Calculations on a Vac_Te (q = 0) center (site 2 of 5) in Mg2Cd3Te5 in Cm (30-site supercell) with r2SCAN yield a calculated widest gap near the Fermi level of 1.997 eV and a calculated gap between filled and empty levels of 1.997 eV. In the lab, Cd0.6Mg0.4Te (alloy, F-43m) shows a band gap of 2.35 eV (film, 5 K).

Calculations on V3Ag2 in I4/mmm with r2SCAN yield a density of states within about 0.2 eV of the Fermi level of 0.742 states/eV per atom.

With HSE06, we obtain for the (010) surface of Pb3CdSeTe3 in Cm (11.0 Å film) a mean distance to the nearest neighbour of 2.875 Å, a distance between the film's outermost nuclei of 9.308 Å and a shortest distance between two atoms of 2.549 Å.

With LDA, we obtain for a Mg_Ag center in Pd4AgZn5 in P4/mmm (substitution level 1/4) a density of states within about 0.4 eV of the Fermi level of 0.271 states/eV per atom.

Calculations on the (110) surface of LiMgN in F-43m (8.8 Å film) with HSE06 yield an ionization potential of 4.61 eV.

Calculations on Ru substituting for Ir in Ca2IrNiO6 in C2/m (1 in 4) with r2SCAN yield a lattice constant a of 9.355 Å, a lattice constant b of 5.408 Å, a lattice constant c of 5.463 Å, a mean distance from the doped site to its 6 nearest neighbours of 1.940 Å and a change in volume per atom of -0.349 %.

With PBEsol, we obtain for the (100) surface of Rb2CdFCl3 in Immm (film thickness 11.1 Å) an electron affinity of 2.70 eV.

With PBEsol+DMFT, we obtain for Fe2Co5Ni in I4/mmm a largest lasting moment of a d shell in the paramagnet of 2.079 μB and a largest instantaneous moment of a d shell of 2.508 μB.

Calculations on MoReS2Se2 in Pm with LDA yield a calculated band gap of 0.00 eV.

With r2SCAN, we obtain for a Vac_Mg (q = 0) center (site 1 of 2) in Mg4CdZnSe6 in P2/m (24-site supercell) a mean outward shift of the defect site's first shell of neighbours of 0.075 Å and a largest shift of a host atom of 0.152 Å.

Calculations on a neutral Cu interstitial in K3InCl6 in R-3 (30-atom cell, from the pure elements) with PBEsol yield a defect formation energy of 1.78 eV.

With r2SCAN, we obtain for the (010) surface of Hf2NbAl in Cmcm (film thickness 4.9 Å) a mean distance to the nearest neighbour of 2.782 Å, a distance between the film's outermost nuclei of 3.168 Å and a shortest distance between two atoms of 2.751 Å.

With r2SCAN, we obtain for In3Ga2Te3Se2 in I4/mmm a volume of 26.3 Å³ per atom.

Calculations on ZrMnZn4 in F-43m with PBEsol yield a longitudinal speed of sound in a polycrystal of 5.334 km/s, a transverse speed of sound in a polycrystal of 3.094 km/s and an elastic Debye temperature of 421.7 K.

With PBEsol, we obtain for the (101) surface of Mg5Y in P4/mmm (film thickness 16.7 Å) (remark: doubtful) a density of states within about 0.2 eV of the Fermi level of 0.756 states/eV per atom.

With LDA, we obtain for Mg6In2N in Fm-3m (remark: doubtful: it includes the strain energy of another functional's geometry) an energy of formation of -0.27 eV per atom.

Calculations on an Al_Si center (4-fold site) in a sheet of disilicon tritelluride (Si2Te3) (substitution level 1/16) with PET-MAD-S 1.6 (machine-learned potential) yield a substitution energy of -0.41 eV.

With HSE06, we obtain for dimagnesium carbide (Mg2C) in Fm-3m a calculated widest gap near the Fermi level of 1.351 eV and a calculated gap between filled and empty levels of 1.351 eV.

With GW (G0W0@r2SCAN), we obtain for Ca2ZnO3 in Immm a calculated widest gap near the Fermi level of 4.662 eV and a calculated gap between filled and empty levels of 4.662 eV.

Calculations on the (010) surface of ScAgSe2 in P212121 (9.8 Å film) with r2SCAN+SOC yield an electron affinity of 4.32 eV.

With PBEsol, we obtain for a Va_V (q = 0) center in Ta2VN3 in P-6m2 (24-site supercell) a mean outward shift of the defect site's first shell of neighbours of 0.106 Å and a largest shift of a host atom of 0.114 Å.

Calculations on Sc4HfAl2 in R-3m with r2SCAN+SOC yield an energy of formation of -0.26 eV per atom.

With r2SCAN+D4, we obtain for BiSbSe3 in Pmn21 a hole mass (harmonic mean over directions) of 0.814 m_e.

With r2SCAN, we obtain for the (10-10) surface of Ti2Sn in P63/mmc (12.2 Å film) a calculated band gap of 0.00 eV.